First-principles data

| compound | symmetry | system | functional | remark | result | lab value |
|---|---|---|---|---|---|---|
| CdCsI2Br | Pmmm | +1.2% uniaxial strain along [010] | PBEsol | without LO-TO splitting | top optical phonon 145 cm-1 | - |
| Y2Sc4AlN7 | I4mm | - | r2SCAN | - | theoretical band gap 0.21 eV | - |
| NbWS4 | P-6m2 | - | GFN1-xTB (tight binding) | - | elastic constant C33 90.70 GPa; elastic constant C44 3.78 GPa | - |
| intermetallic CsMgBi | P4/nmm | - | PBEsol+SOC | - | volume 37.5 Å³/atom | - |
| intermetallic BiSn | Fm-3m | +2% uniaxial strain along [110], other dimensions held | RPBE | doubtful: the k-mesh, or the interpolation on it, may be too coarse | density of states within about 0.2 eV of the Fermi level 0.664 states/eV per atom; mean Fermi velocity 12.08 10⁵ m/s | - |
| titanium oxide TiO2 | Pnma | +2% biaxial strain in the (010) plane, other dimensions held | GFN1-xTB (tight binding) | doubtful: it relaxed to a cell whose proportions differ from the given one's by over 8% | theoretical smallest direct gap 2.156 eV | unstrained TiO2 (anatase, I41/amd): smallest direct gap = 3.98 eV (experiment quoted from earlier work) |
| Ge3C5 | P-43m | - | r2SCAN | - | energy of formation 0.65 eV/atom | - |
| intermetallic MnFePtNi | Pmm2 | -0.5% biaxial strain in the (001) plane | PBE | - | net moment 0.00 μB/atom | - |
| rubidium iron niobium oxide RbFeNb2O7 | Pmc21 | - | PBE+U | - | net moment 0.00 μB/atom | - |
| strontium tin sulfide SrSnS2 | P21/c | - | r2SCAN+D3(BJ)-ATM | - | hole mass (harmonic mean over directions) 0.301 m_e | - |
| ordered Rb0.5Na0.5MgF3 | P4/mmm | - | PBEsol | - | volume 12.6 Å³/atom | - |
| rhombohedral FeBiO3 | R3c | +1.6% uniaxial strain along [0001] | PET-OMat-S (machine-learned potential) | not the ground state | volume 13.1 Å³/atom | unstrained FeBiO3 (R3c): volume = 12.48 Å³/atom (diffraction) |
| ordered Hf0.75Zr0.25O2 | Pmm2 | - | HSE06@PBE | - | theoretical band gap 6.38 eV | - |
| rock-salt LuTe | Fm-3m | - | PBE+D3(BJ) | - | volume 26.7 Å³/atom | volume = 26.48 Å³/atom (diffraction) |
| B5P3As2 | Imm2 | - | PET-OMat-S (machine-learned potential) | - | volume 12.6 Å³/atom | - |
| chromium manganese antimonide CrMnSb2 | Pnnm | on the lattice of CrMnAs2 | LDA | - | net moment 0.83 μB/atom | - |